Computed values

Calculations on rock-salt SrO (space group Fm-3m) with rev-vdW-DF2 yield a volume of 17.5 Å³ per atom. In the lab, SrO (Fm-3m) shows a volume of 17.01 Å³/atom (diffraction).
With DFT-LDA, we obtain for Nb2AlMo (space group P4/mmm) a volume of 16.1 Å³ per atom.
Calculations on Ca3Al3Si2TaO14 (space group P321) with HSE06 hybrid DFT yield a volume of 11.9 Å³ per atom.
With HSE06 hybrid DFT, we obtain for CaCuSn (space group P4/nmm) a volume of 23.6 Å³ per atom.
With DFT-LDA, we obtain for ordered CdS0.75Te0.25 (space group Cm) (uniaxially strained by -0.5% along [100]) a volume of 26.5 Å³ per atom.
With DFT (PBEsol), we obtain for CsDyS2 (space group P63/mmc) a volume of 27.8 Å³ per atom.
With r2SCAN meta-GGA, we obtain for VB2 (space group R-3m) a volume of 8.8 Å³ per atom. Experimentally, VB2 (P6/mmm) has a volume of 7.93 Å³/atom (295 K, diffraction).
Calculations on MgPb2SnSe4 (space group C2/m) (P = 2 GPa) with PET-OMat-S (machine-learned potential) yield a volume of 26.2 Å³ per atom.
With r2SCAN meta-GGA, we obtain for Ga5N2Sb3 (space group R3m) a volume of 21.4 Å³ per atom.
With r²SCAN+D3(BJ), we obtain for rock-salt HgO (remark: doubtful: two programs disagree under rev-vdW-DF2) a volume of 14.3 Å³ per atom. Experimentally, HgO (Imm2) has a volume of 16.13 Å³/atom (diffraction).
With rVV10, we obtain for NbPt2Se4Te2 (space group C2/m) a volume of 25.1 Å³ per atom.
Calculations on ordered Si0.5Ge0.5 (space group R-3m) with r²SCAN+SOC yield a volume of 21.4 Å³ per atom.
With r²SCAN+D3(BJ), we obtain for CdI2-type HfTe2 (P = 1 GPa) a volume of 29.7 Å³ per atom.
Calculations on K2NaLiZn2Te4 (space group C222) with DFT (PBEsol) yield a volume of 29.0 Å³ per atom.
With PBEsol+U, we obtain for Cs2KCo3Se6 (space group C2/m) a volume of 22.3 Å³ per atom.
With PET-MAD-S 1.6+D3(BJ) (machine-learned potential), we obtain for In3GaN2As2 (space group Cm) (-0.5% biaxial strain in the (010) plane) a volume of 19.5 Å³ per atom.
Calculations on V6PtIn (space group Pm-3) with MS-PBEl yield a volume of 14.3 Å³ per atom.
Calculations on Mg2PdH4 (space group I4/mmm) with r2SCAN meta-GGA yield a volume of 9.1 Å³ per atom.
Calculations on La2ZrScGe2 (space group Immm) with HSE06 hybrid DFT yield a volume of 25.9 Å³ per atom.
With DFT (PBEsol), we obtain for ZrTiAu2Al2 (space group C2/m) a volume of 16.9 Å³ per atom.
Calculations on Zr3Nb2MoN6 (space group P3m1) with DFT (PBEsol) yield a volume of 11.0 Å³ per atom.
Calculations on Sc4Au3In (space group R-3m) (at 1.5 GPa) with rMS-RPBEl yield a volume of 20.0 Å³ per atom.
Calculations on AgHg2InSe4 (space group I-42m) with HSE06 hybrid DFT yield a volume of 28.9 Å³ per atom.
With HSE06 hybrid DFT, we obtain for SrCuAgGeS3Se (space group P1) (at 4 GPa) (remark: doubtful: this method may have relaxed the cell to another structure than the given one) a volume of 20.8 Å³ per atom.
With r2SCAN meta-GGA, we obtain for YCa2SbO6 (space group R3) a volume of 13.5 Å³ per atom.
Calculations on RbAlSi (space group P-6m2) with optB88-vdW yield a volume of 30.6 Å³ per atom.
With DFT (PBEsol), we obtain for RaCaBr4 (space group C2/m) a volume of 34.0 Å³ per atom.
Calculations on MgCdVO4 (space group Cm) with HSE12 yield a volume of 12.2 Å³ per atom.
Calculations on BaO (space group P63/mmc) (started as wurtzite) with BLYP yield a volume of 26.4 Å³ per atom.
Calculations on BaGeF6 (space group Fm-3m) with PET-MAD-S 1.6 (machine-learned potential) yield a volume of 21.3 Å³ per atom. Experimentally, BaGeF6 (R-3m) has a volume of 13.63 Å³/atom (diffraction).
Calculations on Mg2Cd5Te7 (space group Imm2) with PET-OMat-S (machine-learned potential) yield a volume of 35.8 Å³ per atom.
Calculations on Ta4Mo (space group R-3m) with HSE06 hybrid DFT yield a volume of 17.5 Å³ per atom.